At the PET-OMat-S (machine-learned potential) level, chalcopyrite AgInS2 (space group I-42d) (+2% biaxial strain in the (110) plane) shows an average volume per atom of 26 A^3/atom. In the lab, unstrained AgInS2 (I-42d) shows a volume of 24.16 Å³/atom (diffraction).
At the rSCAN level, WO3 (space group Pm-3m, cubic) (-2% biaxial strain in the (001) plane) shows a computed VBM–CBM gap of 0.6 eV. In the lab, unstrained WO3 (P21/c) shows a band gap of 2.68 eV (bulk).
According to PET-OMat-S (machine-learned potential), LaAu3GeAl (space group P2/m, monoclinic) (remark: without LO-TO splitting) has a highest Γ-point phonon frequency of 282 cm^-1.
At the DFT-r2SCAN level, rutile TiO2 (+4.5% uniaxial strain along [110]) shows an energy difference ΔE with respect to the unstrained lattice of 23.93 meV atom⁻¹ and an axial stress under uniaxial loading (tensile positive) of 16.22 GPa.